Calculated properties

When the neutral point defect Pb_Br in tetragonal Br1 Cl1 F2 Pb2 in P4mm (24 atoms per supercell, pure elements as reference) is calculated with PBEsol, the formation enthalpy is 4.50 eV.
When the (110) surface of TiSiGe in F222 (8.5 Å film) is calculated with vdW-DF-cx, the workfunction is 3.85 eV.
We ran vdW-DF-C09 on the neutral point defect La_Hf in tetragonal potassium lanthanum hafnium oxide KLaHf₂O₆ in I-42m (periodic cell with 40 atoms) (remark: doubtful: the moment doesn't fit the electron count, so bands are partly filled on this k-mesh) and found that its total spin moment per cell is 0.851 μ_B and its maximum spin magnetic moment on a single atom is 0.070 μ_B.
As measured, MgTi2O5 (Cmcm) has a formation enthalpy of -2509 kJ/mol (298 K, NIST-JANAF thermochemical tables). When karrooite (MgTi₂O₅) is calculated with PW91 (remark: doubtful: it includes the strain energy of another functional's geometry), the formation enthalpy is -3.11 eV per atom.
When a sheet of CuGaSTe in Pm (2 layers) is calculated with PBE+D3(BJ), the ⟨dNN⟩ is 2.389 Å, the thickness between the outermost atoms is 13.50 Å and the mean interlayer spacing ⟨d⟩ is 7.559 Å.
We ran r²SCAN on the neutral point defect Oᵢ in orthorhombic cobalt nickel silicide CoNiSi₄ in Fddd (24 atoms per supercell, pure elements as reference) (remark: doubtful: it includes the strain energy of another functional's geometry) and found that its formation enthalpy is -0.95 eV.
We ran BLYP on the point defect Hg_K in perovskite KMgF₃ in Pm-3m (site fraction 1/7) and found that its total spin moment per cell is 0.999 μ_B and its maximum spin magnetic moment on a single atom is 0.506 μ_B.
When the point defect P_S in rhombohedral Au1 Cu3 O1 S1 in R3m (site fraction 1/4) is calculated with PBE, the lattice parameter a is 6.078 Å, the unit-cell edge length c is 9.587 Å, the mean dopant-site bond length (CN = 4) is 2.186 Å and the change in cell volume per atom is -3.114 %.
When a 2D form of PbFCl-type BiOBr (number of layers: 3) is calculated with r²SCAN+D3(BJ), the ⟨dNN⟩ is 2.607 Å, the thickness between the outermost atoms is 22.18 Å and the mean interlayer spacing ⟨d⟩ is 8.255 Å.
When rhombohedral indium scandium oxide InSc₃O₆ in R3 is calculated with PBEsol, the density is 4.854 g/cm^3, the ⟨dNN⟩ is 2.063 Å, the lattice parameter a is 5.355 Å, the unit-cell edge length c is 14.29 Å and the mean bond length at the Sc site for 6-fold coordination is 2.121 Å.
We ran HSE06@PBE on monoclinic Ga6 N1 P5 in Cm and found that its calculated band-gap energy is 0.76 eV.
We ran r²SCAN on the point defect Ga_Si (next to 4 Si and 4 Zr) in C49 ZrSi₂ (+1.2% (001) epitaxial strain, dopant fraction 1/20) and found that its DOS near EF (about ±0.4 eV) is 0.202 states/eV per atom.
When a 2D form of trigonal Hf1 Se1 Te1 in P3m1 (number of layers: 4) is calculated with PBE, the DOS near EF (about ±0.2 eV) is 0.208 states/eV per atom.
We ran LDA on the (010) surface of orthorhombic platinum nickel silicide PtNiSi₂ in Pmc2₁ (film thickness 11.5 Å) and found that its specific surface energy is 2.46 J/m2.
We ran r²SCAN on the neutral point defect Hf_In in cubic hafnium indium nitride Hf₃InN₄ in Pm-3m (32 atoms per supercell, pure elements as reference) and found that its formation enthalpy is -4.56 eV.
We ran PET-MAD-S 1.6 (machine-learned potential) on monoclinic Ag2 Bi1 Cs1 K3 Sb1 in Pm and found that its V/N is 37.1 Å³ per atom.
In experiments on SrTiO3 (I4/mcm), the volume is 11.84 Å³/atom (diffraction). When tetragonal SrTiO₃ in I4/mcm is calculated with r²SCAN, the V/N is 11.9 Å³ per atom.
When the (110) surface of FeCoNi2 in Pmmm (8.0 Å film) is calculated with PBEsol, the workfunction is 5.14 eV.
When the (100) surface of Ga2AlSb3 in I-4m2 (6.6 Å film) is calculated with HSE06@PBE, the calculated band-gap energy is 0.65 eV.
When Cl substituting for S in WSSe in P-3m1 (1 in 8) is calculated with MACE-MPA-0 (machine-learned potential) (remark: doubtful: it includes the strain energy of another functional's geometry), the substitutional energy is 0.75 eV.
We ran PBEsol on the (010) surface of monoclinic Ir-Rh compound Ir₃Rh in C2/m (film thickness 6.8 Å) and found that its DOS near EF (about ±0.2 eV) is 1.577 states/eV per atom.
When the neutral point defect Vac_La in rhombohedral LaGaO₃ (30 atoms per supercell, pure elements as reference) is calculated with MACE-MPA-0 (machine-learned potential), the formation enthalpy is 11.43 eV.
When the (10-10) surface of trigonal manganese nickel telluride MnNiTe₂ in P-3m1 (film thickness 10.5 Å) is calculated with PBE, the workfunction is 4.69 eV.
Experimentally, N2 Si1 Sr1 (P21/c) has a band gap of 4.2 eV (powder, diffuse reflectance). When monoclinic N2 Si1 Sr1 in P2₁/c is calculated with HSE06@PBE, the calculated minimum vertical band gap is 4.405 eV.
When the (010) surface of Cd2HgSTe2 in Imm2 (4.5 Å film) is calculated with PBEsol, the electron affinity is 3.76 eV.
When a 2D form of monoclinic ordered Hf₀.₅Zr₀.₅SSe in Cm (number of layers: 2) is calculated with r²SCAN+D3(BJ) (remark: doubtful), the IP is 6.19 eV.
When the neutral point defect Nᵢ in rhombohedral ordered In₀.₂Al₀.₈N in R-3m (40 atoms per supercell, pure elements as reference) is calculated with r²SCAN, the formation enthalpy is 4.96 eV.
We ran PBE on the (11-20) surface of trigonal silver gallium oxide AgGaO₂ in P3m1 (film thickness 6.4 Å) (remark: doubtful: the cells may differ in a second way, such as a distortion that only some of them made, so their differences needn't come from the stated change) and found that its IP is 6.20 eV.
We ran PBEsol on LaScAl2O6 in Imm2 and found that its V/N is 10.2 Å³ per atom.
When monoclinic Ge1 Ni1 Pt1 Si1 in P2₁/m is calculated with MACE-MPA-0 (machine-learned potential), the V/N is 14.6 Å³ per atom.
When the (100) surface of orthorhombic As2 In3 N1 in Imm2 (film thickness 4.0 Å) is calculated with HSE03, the electron affinity is 3.49 eV.
We ran PBEsol on the (100) surface of orthorhombic Li1 N1 O2 in Imm2 (film thickness 9.9 Å) (remark: doubtful: it includes the strain energy of another functional's geometry) and found that its specific surface energy is 0.14 J/m2.